Simulation summary

ordered GaTe0.5Se0.5, free-standing 2D crystal
functional: r²SCAN
remark: doubtful
valence band maximum below the vacuum level: 5.39 eV

rhombohedral In2Sc2YN5 [R3m, rhombohedral]
functional: PET-MAD-S 1.6 (machine-learned potential)
bulk modulus: 181 GPa

LaBiAl2O6 [I-42m]
functional: HSE06@PBE
calculated minimum direct band gap: 4.176 eV

Al4P3As [Amm2], +2.4% uniaxial strain along [010], other dimensions held
functional: r²SCAN
remark: without LO-TO splitting
highest phonon wavenumber at q = 0 (without LO–TO splitting): 421 cm⁻¹

hexagonal PdPtSi [P-62m, hexagonal], -0.5% biaxial strain in the (0001) plane
functional: PBE
remark: without LO-TO splitting
highest phonon wavenumber at q = 0 (without LO–TO splitting): 376 cm⁻¹

ZrZn3 [Pm-3m]
functional: PBE
bulk modulus: 94 GPa

tetragonal SnGe2Te3 [I4/mmm, tetragonal]
functional: HSE06@PBE
remark: doubtful: the step to a band edge, which was taken from another method's bands, may not hold here
calculated minimum direct band gap: 0.478 eV

tetragonal SnCdO2 [P4mm, tetragonal]
functional: HSE06@PBE
calculated bandgap energy: 1.02 eV

orthorhombic ordered NiGe0.5Si0.5 [Pmc2_1, orthorhombic], -3.6% uniaxial strain along [100]
functional: RPBE
remark: doubtful: it includes the strain energy of another functional's geometry
elastic strain energy: 4.112 meV atom⁻¹

orthorhombic AlCuAsBr [I2_12_12_1, orthorhombic], -0.8% biaxial strain in the (001) plane
functional: PBE
elastic strain energy: 0.859 meV atom⁻¹
direction-averaged in-plane stress σip (positive for tension): -0.634 GPa

tetragonal RuSr2O2S2 [I4/mmm, tetragonal], +1.5% biaxial strain in the (110) plane
functional: PBEsol
unit-cell parameter a: 4.050 angstrom
unit-cell parameter c: 14.88 angstrom
crystallographic density Dx: 5.067 g/cc
mean nearest-neighbour (NN) spacing: 2.352 angstrom
minimum first-shell distance around Ru: 2.025 angstrom
first-shell Ru bond distance (max.): 2.025 angstrom

cubic MoGe [P2_13, cubic], +2% biaxial strain in the (001) plane
functional: PBE
crystallographic density Dx: 8.713 g/cc
mean nearest-neighbour (NN) spacing: 2.523 angstrom
minimum first-shell distance around Ge: 2.523 angstrom
first-shell Ge bond distance (max.): 3.148 angstrom
out-of-plane strain ε⊥ for the (001) orientation: -1.206 %

B1 LaAs
functional: PBEsol
remark: without LO-TO splitting
highest phonon wavenumber at q = 0 (without LO–TO splitting): 130 cm⁻¹

Cs2AgSbI6 [P4/mmm], +1.2% biaxial strain in the (100) plane
functional: WC
atomic volume: 43.6 Å³/atom

hexagonal Y2SSe2 [P-6m2, hexagonal], +1% biaxial strain in the (0001) plane
functional: PET-OMat-S (machine-learned potential)
atomic volume: 30.6 Å³/atom

epsilon-TiH2 [I4/mmm, tetragonal], +0.5% biaxial strain in the (110) plane
functional: PBEsol
atomic volume: 7.0 Å³/atom
measured: unstrained TiH2 (I4/mmm): volume = 7.25 Å³/atom (diffraction)